First-principles data

When SnSi₄Ge₅ (space group I4̄m2, #119) ((001) biaxial strain, ε = +1.5%) is calculated with GFN1-xTB (tight binding), the E(ε) − E(0) is 3.362 meV/atom and the ⟨σ_∥⟩ (tension positive) is 1.478 GPa. When InTl₃C₃ (space group P6̄m2, #187) is calculated with GGA-PBEsol, the cell volume per atom is 19 A^3/atom. We ran DFT-LDA on Zr2As3PS12 (space group Pm) (+0.75% shear strain between [001] and [010]) (remark: doubtful) and found that its direction-averaged hole mass m_h (harmonic mean) is 0.818 m0. When Sc₇InN₈ (space group R3̄m, #166) is calculated with GGA-PBE (remark: doubtful: the gap is so narrow that the bands may be inverted), the electron band mass is 0.32 m0. We ran DFT-LDA on InAlSe₃ (space group R32, #155) and found that its min. optical phonon freq. at Γ (imag. as negative) is 62.08 cm-1. When NbTe4 (space group P4/mcc) is calculated with GGA-PBEsol, the cell volume per atom is 29 A^3/atom. In experiments on it, the volume is 28.88 Å³/atom (diffraction). When NiAl (nickel monoaluminide) (space group Pnma, #62) is calculated with AM05, the density of states within about 0.2 eV of the Fermi energy is 0.375 states/eV per atom. We ran DFT-LDA on Cs₂SnF₆ (cesium hexafluorostannate) (space group Fm3̄m, #225) (remark: without LO-TO splitting) and found that its ω_max(Γ) is 555 cm-1. When Y₂O₃ (yttria) (space group P2₁/m, #11) is calculated with GGA-PBEsol, the cell volume per atom is 13 A^3/atom. Measurements on Y2O3 (Ia-3) find a volume of 14.89 Å³/atom (diffraction). When BaGa₂O₄ (barium gallate) (space group Cc, #9) is calculated with DFT-LDA, the direction-averaged hole mass m_h (harmonic mean) is 1.427 m0. When BiSbS₃ (space group R3m, #160) (under uniaxial strain of -1.5% in the [11̄00] direction) is calculated with PBE+D3(BJ), the E(ε) − E(0) is 1.353 meV/atom and the stress along the uniaxial loading direction (positive for tension) is -1.111 GPa. When MoFe₂B₄ (space group Immm, #71) (under uniaxial strain of +0.75% in the [001] direction) is calculated with GGA-PBEsol, the d_max from Mo to its first coordination shell is 2.459 angstrom and the average transverse strain is -0.196 %.